Calculated properties

compound & symmetry & system & theory & remark & result & expt. \\
\hline
Hf2SnSe6 & R-3 & - & HSE06+D3 & - & theoretical minimum direct band gap 1.438 eV & - \\
cubic Li$_{3}$VO$_{4}$ & I$\bar{4}$3m & - & PBEsol & - & theoretical band gap 2.56 eV & Li3VO4 (Pmn21): optical gap = 3.87 eV (single crystal, UV-visible transmission edge) \\
SrCu & Pm-3m & - & PET-OMAD-S (machine-learned potential) & - & E$_{form}$ 0.10 eV per atom & - \\
tetragonal MgMn$_{2}$Rh$_{3}$ & P4/mmm & - & vdW-DF2 & doubtful: it includes the strain energy of another functional's geometry & E$_{form}$ -0.36 eV per atom & - \\
trigonal GeGaSbSe & P3m1 & - & HSE06+D3(BJ) & - & E$_{form}$ -0.24 eV per atom & - \\
C11H15CuCl2N2O2 & P1 & - & r²SCAN+D3(BJ) & - & E$_{form}$ -0.26 eV per atom & - \\
ZrNiSi & Pnma & - & SOGGA & doubtful: the average over energy may be far from the value at the Fermi level itself, and can even change the other way & DOS near E$_{F}$ (about ±0.4 eV) 0.476 states/eV per atom & - \\
Pb2GeSiP4 & I-4 & - & PET-OMat-S (machine-learned potential) & without LO-TO splitting & highest-frequency Γ mode without LO–TO splitting 459 cm^-1 & - \\
WCrNi & Imma & - & PET-MAD-S 1.6 (machine-learned potential) & - & volume per atom 12.4 Å3/atom & - \\
tetragonal RhIn$_{3}$ & P4$_{2}$/mnm & at 2 GPa & PBEsol & - & DOS near E$_{F}$ (about ±0.4 eV) 0.291 states/eV per atom & - \\
Ba2Au6Tl5In & Pm & - & r2SCAN & - & volume per atom 26.1 Å3/atom & - \\
rhombohedral Mn$_{12}$Ge$_{5}$ & R32 & - & PBEsol & doubtful & volume per atom 12.0 Å3/atom & - \\